First-principles data

formula & symmetry & case & measured & theory & remark & result \\
\hline
tetragonal Zr$_{4}$PdCd & No. 123 & - & - & DFT (r2SCAN) & - & V/N 21.3 Å3/atom \\
SrPdCu & Pnma & (102) surface & - & DFT (r2SCAN) & - & surface energy σ 0.85 J m-2 \\
BaLi$_2$Sb$_2$ & I4/mmm, no. 139 & - & - & r²SCAN+rVV10 & - & ΔE$_f$ -0.95 eV per atom \\
B11 ZrAg & P4/nmm & (001) surface & - & DFT (r2SCAN) & - & surface energy σ 1.30 J m-2 \\
Pd$_8$Ge$_2$P & C2/m, no. 12 & - & - & DFT (r2SCAN) & - & magnetization M 0.00 Bohr magnetons per atom \\
Ga$_8$As$_7$N & F$\bar{4}$3m, no. 216 & - & - & r²SCAN+rVV10 & - & crystal elongation from the Wulff construction 1; degree of flatness of the equilibrium particle shape 1; surface energy weighted by Wulff facet area fractions 0.74 J m-2; E$_f$ of a 5 nm nanoparticle -0.215 eV per atom; ECS sphericity 0.92 \\
ZrCl & R-3m & - & formation enthalpy -63 kcal/mol (single crystal, 298.15 K) & r²SCAN+rVV10 & - & ΔE$_f$ -1.59 eV per atom \\
RhNaSe$_2$ & P$\bar{3}$m1, no. 164 & - & - & r²SCAN+rVV10 & - & density 5.86 g/cm3; signed distance to the hull of all other phases (positive above) -49 meV/atom; E$_{coh}$ 3.93 eV per atom \\
Be$_3$ZnSe$_4$(310) surface & P$\bar{4}$3m, no. 215 & - & - & DFT (r2SCAN) & - & surface energy σ 0.77 J m-2 \\
IrCuZn & C2/m & - & - & DFT (r2SCAN) & - & density 13.53 g/cm3; signed distance to the hull of all other phases (positive above) 66 meV/atom; E$_{coh}$ 4.26 eV per atom; Fermi-level density of states 0.42 per eV per atom \\
Pd32O & P-43m & no spin & - & DFT (r2SCAN) & - & V/N 14.8 Å3/atom \\
ZrO2 & Pca21 & Sc on Zr's site & - & derived from HSE06, and from the study of a defect (r²SCAN, against HSE06's band edges) & - & energy separation between the dopant's acceptor level and the closer band edge 0.94 eV \\
Fe$_3$ZrGe$_2$ & P6/mmm, no. 191 & - & - & DFT (r2SCAN) & - & V/N 14.6 Å3/atom \\
rhombohedral SrHf(BO$_{3}$)$_{2}$ & No. 148 & - & - & r²SCAN+rVV10 & - & density 5.31 g/cm3; signed distance to the hull of all other phases (positive above) 2 meV/atom; E$_{coh}$ 7.07 eV per atom \\
iron(II) oxide & I4/mmm, no. 139 & - & - & r²SCAN+U & - & magnetization M 0.00 Bohr magnetons per atom \\
zirconium digermanide & Cmcm, no. 63 & - & - & r²SCAN+rVV10 & - & density 7.24 g/cm3; signed distance to the hull of all other phases (positive above) -58 meV/atom; E$_{coh}$ 5.36 eV per atom; Fermi-level density of states 0.26 per eV per atom \\
Al4SbAs3 & P-43m & - & - & r²SCAN+rVV10 & - & mean sound velocity (Debye average) 3.57 km/s; maximum speed of sound in any direction 6.02 km/s; speed of the slowest acoustic mode in its slowest direction 2.67 km/s; characteristic acoustic impedance of the polycrystalline material 22.1 MRayl; κ$_{min}$ (Cahill, 300 K) 0.73 W/(m·K) \\
Mg$_{15}$PbTe$_8$S$_8$ & C2, no. 5 & - & - & HSEsol & - & V/N 27.6 Å3/atom \\
Sc$_5$Ge$_2$(11$\bar{3}$) surface & C2/c, no. 15 & - & - & r²SCAN+rVV10 & - & vacuum work function 3.55 eV \\
Bi$_2$K$_3$I$_6$Br$_3$(110) surface & P2$_1$/c, no. 14 & - & - & r²SCAN+rVV10 & - & surface energy σ 0.19 J m-2 \\
InPd$_3$Sc$_4$ & R$\bar{3}$m, no. 166 & - & - & DFT (r2SCAN) & - & modulus of elasticity in shear 37 GPa; elastic modulus (E) 99 GPa \\
monoclinic Na$_{2}$CoGeO$_{4}$ & No. 7 & - & volume 13.38 Å³/atom (diffraction) & r²SCAN+U & - & V/N 13.3 Å3/atom \\
BiIn$_2$Pr(111) surface & P4/mmm, no. 123 & - & - & DFT (r2SCAN) & - & vacuum work function 3.84 eV \\
InSiSe$_3$ & P$\bar{3}$1m, no. 162 & - & - & HSE06+D3 & - & magnetization M 0.00 Bohr magnetons per atom \\
chalcopyrite copper aluminum disulfide & - & - & - & derived from a search for surface states (r²SCAN) & may differ on a face or cut of like energy & fraction of the bulk semilocal band gap retained at the surface 93 % \\
OsGd$_2$(20$\bar{1}$) surface & P2$_1$/m, no. 11 & - & - & r²SCAN+rVV10 & - & vacuum work function 2.97 eV \\
Cu15Te8 & P3m1 & element: Cu & - & r²SCAN+rVV10, harmonic & - & min ω$_{opt}$(Γ) (r2SCAN, < 0 if imaginary) 39 cm^-1; r2SCAN wavenumber of the highest optical mode at Γ excluding the non-analytical term 214 cm^-1; min. cell-doubling phonon freq. (r2SCAN, imaginary as negative) 28 cm^-1; r²SCAN minimum phonon frequency (negative if imaginary, otherwise set to 0) 0 cm^-1; phonon cutoff frequency from r2SCAN 215 cm^-1; mean vibrational frequency from the r²SCAN functional 120 cm^-1 \\
VPb$_{15}$S$_{48}$(1$\bar{1}$0) surface & P1, no. 1 & - & - & r²SCAN+rVV10 & perhaps lowered by a distortion & surface energy σ 0.34 J m-2 \\
BiYO$_3$ & R3c, no. 161 & interstitial Sc atom & - & the study of a defect (r²SCAN, against HSE06's band edges) & - & defect formation energy at mid-gap under the most favorable growth conditions 3.79 eV; energy to form the interstitial from its elemental reservoir at a mid-gap Fermi level -2.59 eV \\
RuZnO$_4$ & Cmmm, no. 65 & - & - & r²SCAN+rVV10 & - & density 6.10 g/cm3; E$_{coh}$ 4.43 eV per atom; Fermi-level density of states 0.147 per eV per atom \\
Hg(C$_5$H$_3$N$_6$)$_2$·2H$_2$O & P2$_1$/c, no. 14 & - & - & r²SCAN+rVV10 & - & bulk modulus B 19 GPa \\
Os$_3$Co & P6$_3$/mmc, no. 194 & - & - & DFT (r2SCAN) & - & bulk modulus B 395 GPa \\